With PBEsol+D3(BJ), we obtain for a sheet of InS [C2/m] (2 layers) a calculated bandgap energy of 1.86 eV. As measured, bulk InS (Pnnm) has a band gap of 1.9 eV (single crystal, 300 K, optical measurements).